{"compound": "Ba3Y4O9", "space_group": "R3", "method": "PBEsol", "incompressibility [GPa]": 112}
{"compound": "BaCu2", "space_group": "P6/mmm", "system": "(0001) surface", "method": "r2SCAN+rVV10", "surface energy γ [J/m²]": 0.9}
{"compound": "CuAl2-type NiTa₂", "system": "(312) face, no spin", "method": "r2SCAN", "E_vac − EF [eV]": 4.2}
{"compound": "Te3SeO8", "space_group": "P-1", "lab value": "volume 14.64 Å³/atom (diffraction)", "method": "HSE06+D3", "volume [Å³ per atom]": 14}
{"compound": "F₂HKMg", "space_group": "Pmma", "method": "r2SCAN+rVV10", "binding energy of the lowest excitonic state corrected for screening by lattice polarisation [eV]": 0.5499, "radius of the lowest-energy exciton including ionic screening [angstrom]": 3.3, "relative reduction in binding energy of the lowest exciton (direct or indirect) due to ionic screening [%]": 45, "energy below which phonons contribute 90% of the ionic screening [meV]": 155}
{"compound": "Al₂F₃H₃", "space_group": "R32", "system": "(101̄1) face", "method": "r2SCAN", "surface energy γ [J/m²]": 0.7}
{"compound": "CaMgNaOSb", "space_group": "Pmmm", "method": "HSE06", "computed VBM–CBM gap [eV]": 0.2}
{"compound": "As₂GeS₄Zn₅", "space_group": "P4̄m2", "method": "r2SCAN", "ρ [g/cm³]": 4.56, "formation energy with respect to competing phases [meV atom⁻¹]": 22, "E_coh [eV per atom]": 3.11}
{"compound": "As₂Ca₃Li₂Mg₃NaSbTe₃", "space_group": "P3m1", "method": "TASK", "computed difference between the minimum direct gap and the fundamental gap with the TASK functional [eV]": 0.67}
{"compound": "AsB₃CuSr", "space_group": "I4/mmm", "method": "r2SCAN", "ρ [g/cm³]": 5.24, "formation energy with respect to competing phases [meV atom⁻¹]": 32, "E_coh [eV per atom]": 5.06, "density of states at the Fermi energy [per eV per atom]": 0.12}
{"compound": "CaPtSi", "space_group": "P213", "system": "(502) surface", "method": "r2SCAN", "E_vac − EF [eV]": 3.8}
{"compound": "C₂ClTi₃", "space_group": "P3̄m1", "method": "PBEsol", "electrical resistivity of a square nanowire 8 nm wide at 300 K [μΩ cm]": 45.9}
{"compound": "Al₄Si", "space_group": "I4/m", "method": "r2SCAN", "volume [Å³ per atom]": 15}
{"compound": "HfO₈SrV₂", "space_group": "P1̄", "method": "r2SCAN+U", "ρ [g/cm³]": 5.69, "formation energy with respect to competing phases [meV atom⁻¹]": 34}
{"compound": "Nb₄O₈Sr₃Te", "space_group": "P2₁/m", "method": "r2SCAN", "total magnetic moment per atom [μB per atom]": 0.0}
{"compound": "B₆ScTi₃", "space_group": "Amm2", "system": "spin-orbit: if heavy", "method": "r2SCAN", "electrical resistivity due to phonon scattering at 300 K in the direction of highest conductivity (r²SCAN plus any spin-orbit coupling correction) [μΩ cm]": 11.64, "ratio of worst-direction to best-direction resistivity in r2SCAN, after any SOC correction": 2.92, "phonon contribution to the resistivity at 77 K from Ziman's formula with the r2SCAN functional and any spin-orbit coupling (SOC) correction [μΩ cm]": 0.65, "phonon-limited temperature coefficient of resistivity α (300 K) [% per K]": 0.504, "electron Drude lifetime τD at T = 300 K from r2SCAN, with spin–orbit correction if any [fs]": 17.8, "plasma energy ħω_p calculated with r2SCAN, including any SOC shift [eV]": 3.90}